Calculated properties

## CuAl2-type Ta₂Ni (I4/mcm), (101)-oriented surface, 7.7-Å-thick slab
PBE results
surface energy per unit area: 2.7 J/m^2

## hexagonal ordered W₀.₅Mo₀.₅S₂ (P6̄m2), neutral Moᵢ, -3% biaxial (0001) strain, 24-atom supercell, elemental reference states
PET-OMat-S+D3(BJ) (machine-learned potential) results
energy of formation: 1.7 eV

## orthorhombic B₃SbAs₂ (Imm2)
r2SCAN results
theoretical Eg: 1.0 eV

## MgCdSe2 (P3m1), (11-20) surface, 8.6 Å film
HSE06@PBE results
VBM depth below vacuum: 6.7 eV

## cubic Ti₃Sb
LDA results
average DOS within approximately ±0.4 eV of the Fermi level: 1.537 states/eV per atom

## hexagonal Sc₂H₃P₃O₉ (P6₃/m), neutral V_O (2-fold site), 34-atom supercell
PBE results
mean outward NN displacement Δr around the defect: -0.399 angstrom
maximum host-atom displacement: 0.493 angstrom

## monoclinic HfZrTiSiO₈ (P2)
r2SCAN results
remark: doubtful
me*: 1.17 mₑ

## 1T-HfSe₂, ultrathin sheet, 4L
PBE+D3(BJ) results
theoretical minimum vertical band gap: 1.383 eV
observed: bulk HfSe2 (1T, P-3m1): smallest direct gap = 2.02 eV (reflectivity)

## tetragonal copper oxide CuO (P4₂/mmc), (101)-oriented surface, 7.6-Å-thick slab
r2SCAN results
work function φ: 5.5 eV
observed: CuO (C2/c): work function = 5.34 eV (photoemission)

## tetragonal GeSc₂S₄ (I4̄m2)
PBEsol results
theoretical minimum vertical band gap: 0.880 eV

## SnGeSTe (R3m)
GLLB-SC results
hole effective mass (harmonic mean over directions): 0.088 mₑ

## tetragonal tantalum vanadium tungsten silicide TaVWSi₆ (I4mm), (110)-oriented surface, 4.5-Å-thick slab
BLYP results
remark: doubtful: it includes the strain energy of another functional's geometry
surface energy per unit area: 1.4 J/m^2

## trigonal W-Mo compound WMo₂ (P3̄m1), +1.2% biaxial epitaxial strain on (0001), i.e. {111} referred to the cubic parent cell
LDA results
average DOS within approximately ±0.4 eV of the Fermi level: 0.619 states/eV per atom

## trigonal molybdenum tin silicide MoSnSi (P3₂12), (0001)-oriented surface, 11.7-Å-thick slab
r2SCAN results
surface energy per unit area: 1.3 J/m^2

## Cs2NaLiH4O4 (Cm)
PBEsol results
me*: 0.50 mₑ

## tetragonal platinum palladium nickel silicide PtPd₂NiSi₄ (P4mm), Sb_Si (next to 4 Ni, 1 Pd, 1 Pt and 4 Si), doped with 6.25% antimony and biaxially strained by -2.4% in the (001) plane
LDA results
average DOS within approximately ±0.4 eV of the Fermi level: 0.312 states/eV per atom

## In2PSb (Cm)
PBE results
remark: doubtful
polycrystalline shear modulus in the Voigt-Reuss-Hill approximation: 23.94 GPa
isotropic Young's modulus in the Voigt–Reuss–Hill (VRH) scheme: 61.20 GPa
νH: 0.278
empirically estimated Vickers hardness: 3.615 GPa
speed of sound (longitudinal, polycrystalline): 3.908 km s⁻¹
transverse wave speed cT in a polycrystalline solid: 2.166 km s⁻¹

## PrOCl (P4/nmm)
SevenNet-0 (machine-learned potential) results
formation enthalpy: -3.1 eV per atom
observed: formation enthalpy = -3.502 eV/atom (powder, average of published experimental values)

## InGaP2 (P3m1), (11-20) surface, 8.1 Å film
AM05 results
EA: 3.5 eV

## monoclinic ordered Ta₀.₄Nb₀.₆N (C2), (100)-oriented surface, 20.7-Å-thick slab
TPSS results
work function φ: 3.0 eV

## α-Si3N4 (P31c), S substituting for N (site 4 of 4), 1 in 16
PBE results
remark: doubtful: the moment doesn't fit the electron count, so bands are partly filled on this k-mesh
net magnetic moment of the simulation cell (spin only): 0.871 μB
maximum spin magnetic moment on a single atom: 0.065 μB

## trigonal ordered Sc₀.₅Al₀.₅N (P3m1)
PBE results
lattice constant a: 3.338 angstrom
lattice parameter c: 5.197 angstrom
calculated density: 3.311 g/cm³
average distance from each atom to its closest neighbor: 1.952 angstrom
shortest interatomic distance d_min: 1.893 angstrom

## monoclinic BiSbS₃ (Cm), ultrathin sheet, 2L
HSE06@PBE results
remark: doubtful
EA: 5.1 eV

## orthorhombic vanadium tantalum oxide VTaO₄ (Cmmm)
PBE results
average DOS within approximately ±0.4 eV of the Fermi level: 0.486 states/eV per atom
electron spin polarization in an energy window around EF: 91.45 %
maximum spin magnetic moment on a single atom: 1.757 μB